Within DFT (PBE), InSn5 (F222, orthorhombic) (-1% biaxial strain in the (001) plane) is found to have a volume of 28 Å³ per atom. TaNb2N3 (R32, rhombohedral) was studied in DFT (PBE) (remark: without LO-TO splitting), where its top zone-centre optical mode equals 561 cm⁻¹. GeF2 (P212121, orthorhombic) was studied in HSEsol, where its theoretical energy gap equals 5.1 eV. ordered Mg0.8Cd0.2O (Immm, orthorhombic) was studied in SevenNet-l3i5+D3(BJ) (machine-learned potential), where its lowest ω_opt(Γ) (< 0 if imaginary) equals 100.7 cm⁻¹. A 2D form of CdBrI (-0.8% biaxial strain in its plane) was studied in DFT (PBE) (remark: doubtful), where its ionization potential (IP) equals 6.5 eV. Within r²SCAN+D3(BJ)-ATM, Sc3GaO6 (R3, rhombohedral) is found to have a mh* (harmonic average over directions) of 1.401 m_0. Li2PtP2O7 (Imma, orthorhombic) was studied in rSCAN, where its CBM effective mass equals 3.18 m_0. Within GLLB-SC, Li2Si2O5 (Ccc2, orthorhombic) (+3% biaxial strain in the (001) plane, other dimensions held) is found to have a theoretical minimum direct band gap of 9.148 eV. Within DFT (PBEsol), Fe9NiPtPd (Pm, monoclinic) is found to have a heat of formation of 0.0 eV atom⁻¹. Within DFT (PBE), DyPtBi (F-43m) (+3.6% biaxial strain in the (001) plane) is found to have a net spin moment of 1.6 μB per atom. In experiments on unstrained TiO2 (P42/mnm), the volume is 10.39 Å³/atom (300 K, diffraction). TiO2 (Pnma, orthorhombic) (-1.5% biaxial strain in the (001) plane) was studied in Buckingham (force field) (remark: doubtful: it relaxed to a cell whose proportions differ from the given one's by over 8%), where its volume equals 17 Å³ per atom. Within DFT (LDA), ordered Sc0.5In0.5N (Cm, monoclinic) (remark: doubtful) is found to have a mh* (harmonic average over directions) of 0.611 m_0. Within DFT (PBE), face-centered cubic Pt is found to have a DOS within ~0.2 eV of EF of 1.764 states/eV per atom and an average electron speed at the Fermi level of 4.368 10⁵ m/s. MoSO6 (Pmn21, orthorhombic) (at 1.5 GPa) was studied in r²SCAN+rVV10, where its theoretical energy gap equals 0.0 eV. Within DFT (r2SCAN), CsCrS2O8 (P321, trigonal) is found to have a highest spin magnetic moment among all atomic sites of 2.810 Bohr magnetons. Within rev-vdW-DF2, ordered W0.75Mo0.25SeTe (P3m1, trigonal) (-2% biaxial strain in the (0001) plane) is found to have a unit-cell edge length a of 3.350 Å, a unit cell dimension c of 27.57 Å, a D_calc of 9.132 g cm⁻³, an average nearest-neighbor distance of 2.613 Å, a minimum first-shell coordination distance d_min of Se of 2.534 Å and a longest Se–X distance (X = first-shell neighbor) of 2.549 Å.